## Ca2Au2PBi (P3m1, trigonal), under an applied pressure of 4 GPa
DFT (PBEsol) results
remark: without LO-TO splitting
highest zone-center phonon: 237 cm⁻¹

## MgPb2SSe2 (P-3m1, trigonal)
MACE-MPA-0 (machine-learned potential) results
shear modulus (Hill average): 24.91 GPa
Young's modulus (Hill average): 64.25 GPa
elastic constant C11: 78.88 GPa
elastic constant C12: 33.35 GPa
elastic constant C13: 38.19 GPa
elastic constant C33: 82.22 GPa

## La2Cr2O3Se2 (I4/mmm), on the lattice of La2Cr2O3S2
r2SCAN+SOC results
magnetic moment: 0.9 μB per atom

## Mg4VO5 (I4/m, tetragonal)
DFT (PBEsol) results
remark: not the ground state
elastic constant C44: 115.8 GPa
largest spin moment on one atom: 2.276 μB
Poisson's ratio (Hill average): 0.212
longitudinal speed of sound in a polycrystal: 8.989 km/s
transverse speed of sound in a polycrystal: 5.431 km/s
elastic Debye temperature: 845.6 K

## Sr3AlO (Pm-3m)
hybrid DFT (HSE06) results
formation energy: -1.1 eV per atom

## BaIrRhP2 (I-4m2)
hybrid DFT (HSE06) results
remark: without LO-TO splitting
highest zone-center phonon: 430 cm⁻¹

## Mg2HfTaN4 (P2/m, monoclinic)
DFT (PBEsol) results
density of states within about 0.2 eV of the Fermi level: 0.196 states/eV per atom
shear modulus (Hill average): 151.6 GPa
Young's modulus (Hill average): 366.9 GPa
Poisson's ratio (Hill average): 0.210
longitudinal speed of sound in a polycrystal: 6.759 km/s
transverse speed of sound in a polycrystal: 4.094 km/s

## CaCu2C2 (Fddd, orthorhombic)
MACE-MPA-0 (machine-learned potential) results
formation energy: 0.6 eV per atom

## KNa2VO4 (I-42m, tetragonal), under an applied pressure of 7.5 GPa
r2SCAN+D3(BJ) results
calculated band gap: 4.3 eV

## TaNb2C3 (P-6m2, hexagonal)
DFT (PBEsol) results
density: 9.835 g/cm³
mean distance to the nearest neighbour: 2.255 Å
lattice constant a: 3.027 Å
lattice constant c: 17.14 Å
mean distance from the Nb site to its 6 nearest neighbours: 2.259 Å

## BaRuN (P42/mmc, tetragonal)
MACE-MPA-0 (machine-learned potential) results
volume: 21 Å³ per atom

## ordered In0.5Al0.5P (P3m1, trigonal), -1.5% uniaxial strain parallel to [0001]
DFT-LDA results
calculated band gap: 1.4 eV
experiment: In0.5Al0.5P (zincblende random alloy, F-43m): smallest direct gap 2.6 eV (film, low-temperature optical absorption)

## Mg2Ga2S2Se3 (P-3m1, trigonal)
HSE06+D3 results
calculated band gap: 1.7 eV

## InGa2BP4 (R3m, rhombohedral)
DFT (PBEsol) results
lowest optical phonon at the zone centre (negative if imaginary): 49.42 cm⁻¹

## rhombohedral graphite (carbon), (0001) in-plane biaxial strain of -2.4%
r2SCAN+rVV10 results
strain normal to the (0001) plane: -0.627 %

## Cu2NiSiS3Te (Cm, monoclinic)
TASK results
calculated band gap: 0.0 eV

## Nb4InC2S (P-6m2, hexagonal)
SevenNet-l3i5 (machine-learned potential) results
volume: 15 Å³ per atom

## ZnLaScCd (F-43m, cubic)
hybrid DFT (HSE06) results
calculated band gap: 0.0 eV

## BeZn4SSe4 (R3m, rhombohedral), same cell size and shape as BeCd4SSe4
r2SCAN+D4+SOC results
calculated band gap: 1.3 eV

## K2CaCdSb2 (P-4m2)
r2SCAN+rVV10 results
remark: doubtful: it includes the strain energy of another functional's geometry
formation energy: -0.8 eV per atom

## BaSrCaFeO5 (Imm2, orthorhombic), under an applied pressure of 8 GPa
optB86b-vdW results
density of states within about 0.2 eV of the Fermi level: 0.368 states/eV per atom
spin polarisation near the Fermi level: -83.21 %

## 3R-tungsten diselenide, (0001) in-plane biaxial strain of +1%
r2SCAN+D3(BJ) results
calculated band gap: 1.1 eV
experiment: WSe2 (P63/mmc): band gap 1.2 eV (n-type)

## B3As2Sb (P-4m2, tetragonal)
DFT (PBEsol) results
lowest optical phonon at the zone centre (negative if imaginary): 92.50 cm⁻¹

## Mg2AlTaO6 (Fm-3m, cubic)
DFT (PBEsol) results
volume: 11 Å³ per atom

## Na2SrS2 (P-3m1, trigonal)
WC results
electron effective mass: 0.27 electron masses

## Zr3C2 (R3m, rhombohedral)
hybrid DFT (HSE06) results
remark: doubtful: it includes the strain energy of another functional's geometry
formation energy: -0.8 eV per atom

## InGa3Al2N6 (Cm)
hybrid DFT (HSE06) results
volume: 12 Å³ per atom

## Sr2GeTe2F2 (P-4m2, tetragonal)
DFT (r2SCAN) results
electron effective mass: 0.29 electron masses

## Ga4AlBN6 (R3, rhombohedral), under an applied pressure of 2 GPa
DFT (r2SCAN) results
volume: 10 Å³ per atom

## ordered Sr0.5Ca0.5S (R-3m, rhombohedral)
PBEsol+D3(BJ) results
electron effective mass: 0.38 electron masses

## Na2CdHfSe2Te2 (Fmm2, orthorhombic)
hybrid DFT (HSE06) results
calculated band gap: 1.6 eV

## Ag3HF2 (P-3m1, trigonal)
DFT (PBEsol) results
density of states within about 0.2 eV of the Fermi level: 0.097 states/eV per atom